DFT results

formula, space group, system, method, result, experimental value
Ag₃O₅Rb₁₁, "R3m, no. 160", -, r²SCAN+rVV10, photon-energy span of the optically clear window above the lowest-lying plasmon mode 1.03 eV; width of the spectral range with hyperbolic behavior 1.29 eV; C*ab 17; CIE 1976 lightness (L*) 31; CIELAB a* 13; yellowness (b*) -10, -
RbSeTl, "R3m, no. 160", -, r²SCAN+rVV10, bulk modulus K 19 GPa, -
BaBi₂KO₆, "Fm3̄m, no. 225", -, r²SCAN+rVV10, net magnetic moment μ 0.00 Bohr magnetons per atom, -
Tl2PtI6, P21/c, -, r²SCAN+rVV10, ΔHf -0.45 eV atom⁻¹, -
antifluorite lithium sulfide, -, -, r²SCAN, mean atomic volume 15.4 Å^3/atom, volume 15.62 Å³/atom (diffraction)
gallium vanadate, "P2/c, no. 13", -, r²SCAN, "orientationally averaged coefficient of linear thermal expansion αL at 300 K from fully quasiharmonic r²SCAN calculations 19.5 ×10⁻⁶ K⁻¹; proportion of the positive part of the thermal expansion coefficient α at 300 K cancelled by phonons with Grüneisen parameter γ < 0, from the r2SCAN functional 6 %", -
boron nitride, "P6₃/mmc, no. 194", "temperature: 300, bands: hse06, carriers: holes, doping: 19", "strained cells' levels (r²SCAN, without spin-orbit coupling)", deformation potential E_def of the valence band 2.5 eV, -
AgAuMgO₄, "C2/c, no. 15", temperature: 300, "Boltzmann equation in PET-MAD, on a structure that the potential relaxed and DFT didn't", "coherence (tunnelling) conductivity normalised to total κL at 300 K (BTE, MLIP force constants) 10.22 %; four-phonon scattering rate normalized to the total rate for heat-carrying phonons at 300 K (BTE with MLP force constants) 12.9 %; phonon MFP at 50% of cumulative κL at 300 K from the Boltzmann transport equation with an MLIP 15.3 nm; phonon thermal conductivity along a at 300 K from the BTE with MLIP force constants 3.31 W m⁻¹ K⁻¹; κL along b at 300 K (BTE, MLIP) 2.72 W m⁻¹ K⁻¹; phonon thermal conductivity along the c axis at 300 K from the BTE with an ML potential 4.62 W m⁻¹ K⁻¹", -
O₆Sr₂W, "P2₁/c, no. 14", -, r²SCAN+rVV10, density ρ 5.32 g cm⁻³; formation energy with respect to competing phases 110 meV/atom; cohesive energy 5.85 eV atom⁻¹, -
C₃Si, "P6₃mc, no. 186", -, HSE, calculated E_gap 1.54 eV, -
AsCdGaSe, "P3m1, no. 156", -, r²SCAN, bulk modulus K 60 GPa, -
BiMg₃Sb₅, "I2₁2₁2₁, no. 24", temperature: 300, "Boltzmann equation in PET-MAD, on a structure that the potential relaxed and DFT didn't", "MLIP-BTE ⟨κ_lat⟩ at 300 K 2.16 W m⁻¹ K⁻¹; κL along the highest-κL direction (BTE, MLIP, 300 K) 2.27 W m⁻¹ K⁻¹; MLIP-BTE phonon thermal conductivity at 300 K, minimised over all directions 2.07 W m⁻¹ K⁻¹; ratio of maximum to minimum directional lattice thermal conductivity at 300 K from the Boltzmann transport equation with a machine learning interatomic potential 1.09; Tr(κL)/3 of the isotope-pure crystal at 300 K from the phonon Boltzmann equation with an ML interatomic potential 2.18 W m⁻¹ K⁻¹; mean frequency-normalised phonon linewidth at 300 K from MLIP-based Boltzmann transport 1.16 %", -
(201̄)-oriented PPtSi surface, "P2₁/c, no. 14", -, r²SCAN, γ_surf 1.36 J/m2, -
Cu₃Se₂TaTe₂, "F4̄3m, no. 216", "temperature: 900, doping: 19", a constant relaxation time in r²SCAN with spin-orbit coupling, Seebeck coefficient at 900 K and an electron concentration of 10¹⁹ cm⁻³ in the constant relaxation time approximation -533 uV/K; thermopower at 900 K for 10¹⁹ cm⁻³ hole doping within the constant scattering time approximation 479 uV/K, -
N₄OTi₅, "R3̄m, no. 166", spin-orbit: if heavy, r²SCAN with the coupling to phonons, Sommerfeld constant from r2SCAN with any spin-orbit coupling correction included 26.19 mJ/(mol K²), -
L12 Cu₃Zn, -, -, r²SCAN, net magnetic moment μ 0.00 Bohr magnetons per atom, -